First-principles data

| compound | symmetry | case | theory | mean atomic volume [Å³ per atom] | observed |
|---|---|---|---|---|---|
| Hf2SnGeO8 | Cmmm | -1.5% biaxial strain in the (010) plane | DFT-r2SCAN | 11.3 | - |
| D022 VPt₃ | - | -3% uniaxial strain along [110] | MEAM (force field) | 14.3 | unstrained VPt3 (I4/mmm): volume 14.58 Å³/atom (diffraction) |
| rocksalt TiN | - | - | GFN1-xTB (tight binding) | 9.2 | volume 9.51 Å³/atom (diffraction) |
| NiAuSn₈ | C222, #21 | - | DFT-PBE | 25.4 | - |
| Sc3AlN4 | Cmmm | -0.8% biaxial strain in the (001) plane | RPBE | 10.9 | - |
| NiCdO₄ | Amm2, #38 | - | vdW-DF-C09 | 10.4 | - |
| AsTaO₄ | Pmn2₁, #31 | - | DFT-PBEsol | 12.7 | - |
| GeZr₂O₆ | C2, #5 | - | DFT-PBE | 21.6 | - |